DFT results

| Formula | Space group | Case | Method | Remark | Result | experiment |
|---|---|---|---|---|---|---|
| B2 O6 Sr3 | R-3c, no. 167 | - | an optimally tuned hybrid (PBE-based, with a spin-orbit correction) | - | theoretical direct–fundamental bandgap difference (optimally tuned hybrid functional) 0.03 eV | - |
| Ba3 C3 Co1 N3 | P6₃/m, no. 176 | - | DFT-r2SCAN | - | V/N 20.6 Å³/atom | - |
| tetragonal Ba₂MgSi₂O₇ | - | - | DFT-HSE06 | - | net spin moment 0.00 μB per atom | - |
| Cd2SiO4 | Pnma | - | DFT-r2SCAN | - | bulk modulus 71 GPa | Cd2SiO4 (thenardite structure, Fddd): bulk modulus 119.5 GPa (high-pressure structure refinement) |
| Ca3MoO6 | R3 | - | DFT-r2SCAN | - | V/N 13.3 Å³/atom | - |
| Er1 In1 Ni4 | F-43m, no. 216 | O interstitial | DFT-r2SCAN | 4f moments left out | E_bind (single O interstitial) 1.63 eV; relaxation volume Ω_rel of an interstitial oxygen atom 11.1 Å^3; difference in total cell magnetic moment (with minus without one interstitial O atom) 0.00 μB | - |
| Cr1 S16 Se15 Y16 | Cm, no. 8 | - | DFT-r2SCAN | - | V/N 23.6 Å³/atom | - |
| Ca4 S1 Sb2 | I-42d, no. 122 | - | DFT-HSE06 | - | theoretical energy band gap 1.74 eV | - |
| Hf5 N6 Zr1 | C2/m, no. 12 | - | DFT-PBEsol | - | G 167 GPa; Young's modulus 418 GPa | - |
| Co2 Ni13 (112) | P-1, no. 2 | - | DFT-r2SCAN | - | surface energy per unit area 2.18 J/m^2 | - |
| Nb5 Si3 (001) | I4/mcm, no. 140 | - | the study of adsorption in BEEF-vdW (on RPBE's structures) | - | Bayesian error estimate σ for the adsorption energy of hydrogen (BEEF-vdW) 0.07 eV; BEEF-vdW ensemble standard deviation of the OH adsorption energy 0.25 eV; σ_BEEF-vdW(ΔE_ads(H) − ΔE_ads(OH)) 0.21 eV | - |
| CrCoGa2 | Fm-3m | - | DFT-r2SCAN | - | theoretical energy band gap 0.00 eV | - |
| Ag3 Ca3 Zn8 | Immm, no. 71 | - | r2SCAN+rVV10 | - | formation enthalpy -0.25 eV/atom | - |
| rock salt CaS (100) | - | - | DFT-r2SCAN | - | surface energy per unit area 0.51 J/m^2 | - |
| rutile GeO2 | P42/mnm | - | DFT-r2SCAN | - | V/N 9.3 Å³/atom | volume 9.20 Å³/atom (diffraction) |
| Hf3 N5 Sc2 (101) | C2/m, no. 12 | - | DFT-r2SCAN | - | work function φ 1.83 eV | - |
| Hf5CN4 | R-3m | temperature: 1600 | PET-MAD | - | spread in axial thermal expansivity (largest minus smallest) from 300 to 1600 K, by molecular dynamics with a foundation-model potential 0.4 ×10⁻⁶ K⁻¹ | - |
| Br2 Cl1 Nb1 O1 | P-42₁m, no. 113 | - | r2SCAN+rVV10 | - | theoretical energy band gap 2.37 eV | - |
| Hg3 In2 Te6 | C2, no. 5 | - | r2SCAN+rVV10 | - | bulk modulus 31 GPa | - |
| Ce1 Cu4 Ga1 | Cmmm, no. 65 | - | DFT-r2SCAN | - | formation enthalpy -0.26 eV/atom | - |
| NdMg12 | I4/mmm | (310) surface | DFT-r2SCAN | - | surface energy per unit area 0.87 J/m^2 | - |
| S1 Se3 Zn4 | R3m, no. 160 | - | DFT-HSE06 | - | theoretical energy band gap 2.40 eV | - |
| Co1 O32 Y15 (130) | Cm, no. 8 | - | DFT-r2SCAN | - | surface energy per unit area 1.01 J/m^2 | - |
| In1 S3 Y1 | Cmc2₁, no. 36 | - | HSE06+D3 | - | V/N 24.8 Å³/atom | - |
| Ir3Ge2 | Cmcm | (130) surface | RPBE | - | RPBE adsorption energy of H -0.73 eV; adsorption energy of OH calculated with the RPBE functional -0.02 eV; RPBE ΔΔE_ads (H − OH) -0.71 eV | - |
| Cu2 Ga2 Pa1 | P4/nmm, no. 129 | - | DFT-r2SCAN | - | elongation of the Wulff shape 1.06; flatness of the Wulff construction 1; percentage of total facet area from the dominant form in the equilibrium morphology 29 %; average surface energy of the equilibrium crystal shape 1.65 J/m^2; 5 nm particle formation energy -0.095 eV/atom; equilibrium morphology sphericity 0.97 | - |
| RuSi4P4 | P1 | - | r2SCAN+rVV10 | - | net spin moment 0.00 μB per atom | - |
| Br1 Mg16 S15 (110) | I-43m, no. 217 | - | DFT-r2SCAN | - | surface energy per unit area 0.59 J/m^2 | - |
| Bi1 Cs1 Hg1 Te3 | Cmcm, no. 63 | - | DFT-HSE06 | - | theoretical energy band gap 1.07 eV | - |
| Ni1 O4 Te1 | P2₁/c, no. 14 | - | DFT-HSE06 | - | theoretical E_g^dir 2.58 eV; theoretical energy gap including spin-orbit interaction 2.56 eV | - |
| Al6 Mg4 O12 Se1 | I-43m, no. 217 | - | DFT-r2SCAN | - | formation enthalpy -3.06 eV/atom | - |
| Cu1 La2 Pt1 | Pmc2₁, no. 26 | - | DFT-r2SCAN | - | V/N 25.1 Å³/atom | - |